{"formula": "orthorhombic Sr₂OBr₂", "sg": "Ibam, No. 72", "xc": "WC", "atomic volume [Å³/atom]": 26.7}
{"formula": "rhombohedral NaH₃N₃C₃O₃Cl", "sg": "R3m, No. 160", "xc": "PET-OMat-S (machine-learned potential)", "atomic volume [Å³/atom]": 14.5}
{"formula": "SrZn2Ge2", "sg": "P-3m1", "xc": "SG4", "atomic volume [Å³/atom]": 22.1}
{"formula": "tetragonal In₄LaCd", "sg": "P4/mmm, No. 123", "xc": "OFR2", "atomic volume [Å³/atom]": 25.9}
{"formula": "WO3", "sg": "P-421m", "xc": "PET-MAD-S 1.6 (machine-learned potential)", "atomic volume [Å³/atom]": 13.9, "observed": "WO3 (P21/c): volume 13.22 Å³/atom (diffraction)"}
{"formula": "rhombohedral HfCoNiSi₃", "sg": "R3m, No. 160", "case": "biaxial ε_∥ = -1%, (0001) plane", "xc": "r2SCAN", "atomic volume [Å³/atom]": 14.3}
{"formula": "tetragonal silver thiogallate", "xc": "r2SCAN+D4", "atomic volume [Å³/atom]": 21.2, "observed": "volume 21.15 Å³/atom (diffraction)"}
{"formula": "cubic Tl₃TaS₄", "sg": "I4̄3m, No. 217", "xc": "SOGGA11", "atomic volume [Å³/atom]": 41.3, "observed": "volume 28.20 Å³/atom (diffraction)"}
{"formula": "monoclinic Y₄Ge₂BrCl₃", "sg": "Cm, No. 8", "xc": "HSE06+D3(BJ)", "atomic volume [Å³/atom]": 26.0}
{"formula": "YNaSe2", "sg": "P-3m1", "xc": "r2SCAN", "atomic volume [Å³/atom]": 26.0}
{"formula": "FeAuF6", "sg": "R-3", "xc": "PBE0", "atomic volume [Å³/atom]": 14.4}
{"formula": "trigonal In₅AlN₃P₃", "sg": "P3m1, No. 156", "xc": "r2SCAN+SOC", "atomic volume [Å³/atom]": 19.4}
{"formula": "trigonal Rb₂LiRhBr₆", "sg": "P3̄m1, No. 164", "xc": "WC", "atomic volume [Å³/atom]": 29.8}
{"formula": "MnNiSe2", "sg": "P-4m2", "xc": "rVV10", "atomic volume [Å³/atom]": 19.0}
{"formula": "monoclinic Pb₄P₂IBr", "sg": "P2/m, No. 10", "xc": "LC-ωPBE", "atomic volume [Å³/atom]": 30.2}
{"formula": "FeNi3S4", "sg": "P-43m", "xc": "PBEsol", "atomic volume [Å³/atom]": 16.0}
{"formula": "monoclinic AgSbS", "sg": "C2/m, No. 12", "case": "at p = 4.5 GPa", "xc": "SCAN+rVV10", "atomic volume [Å³/atom]": 21.4}
{"formula": "BaPdLiIn", "sg": "R3m", "xc": "PBEsol", "atomic volume [Å³/atom]": 26.5}
{"formula": "orthorhombic PbMgO₂", "sg": "Pnma, No. 62", "case": "at p = 8 GPa", "xc": "vdW-DF3-opt2", "atomic volume [Å³/atom]": 13.1}
{"formula": "orthorhombic Cd₅Hg₂S₆Se", "sg": "Imm2, No. 44", "xc": "PBEsol", "atomic volume [Å³/atom]": 25.4}
{"formula": "tetragonal ordered In₀.₅Ga₀.₅Ni", "sg": "P4/mmm, No. 123", "xc": "vdW-DF2", "atomic volume [Å³/atom]": 15.5}
{"formula": "D03-ordered triiron aluminide", "xc": "PBEsol", "atomic volume [Å³/atom]": 11.3}
{"formula": "zinc-blende Si₀.₅Ge₀.₅", "case": "biaxial ε_∥ = +2.4%, (110) plane", "xc": "PET-MAD-S 1.6 (machine-learned potential)", "atomic volume [Å³/atom]": 22.2}
{"formula": "CoSiO3", "sg": "Pmma", "xc": "r2SCAN+rVV10", "atomic volume [Å³/atom]": 11.0, "observed": "CoSiO3 (Pbca): volume 10.62 Å³/atom (diffraction)"}
{"formula": "wurtzite gallium antimonide", "xc": "vdW-DF-C09", "atomic volume [Å³/atom]": 29.3}
{"formula": "cubic K₃SeH", "sg": "Pm3̄m, No. 221", "xc": "rSCAN", "atomic volume [Å³/atom]": 26.9}
{"formula": "rhombohedral HgZn₄SSe₄", "sg": "R3m, No. 160", "case": "biaxial ε_∥ = -0.5%, (101̄0) plane", "xc": "r2SCAN", "atomic volume [Å³/atom]": 23.2}
{"formula": "β1-Cu3Al", "sg": "Fm-3m", "case": "+0.75% uniaxial strain along [111]", "xc": "PBEsol", "atomic volume [Å³/atom]": 12.0}
{"formula": "tetragonal Rh₃Pt₃Au₂Zn₄", "sg": "I4/mmm, No. 139", "case": "[001] axis strained uniaxially by -2.4%", "xc": "r2SCAN", "atomic volume [Å³/atom]": 14.5}
{"formula": "Ga5N2AsSb2", "sg": "R3m", "xc": "r2SCAN", "atomic volume [Å³/atom]": 20.2}
{"formula": "orthorhombic AuInSTe", "sg": "I2₁2₁2₁, No. 24", "xc": "PBEsol+D3(BJ)", "remark": "doubtful: it relaxed to a cell whose proportions differ from the given one's by over 8%", "atomic volume [Å³/atom]": 26.8}
{"formula": "rhombohedral Pb₃SnS₄", "sg": "R3̄m, No. 166", "case": "at p = 8 GPa", "xc": "PET-MAD-S 1.6 (machine-learned potential)", "atomic volume [Å³/atom]": 23.4}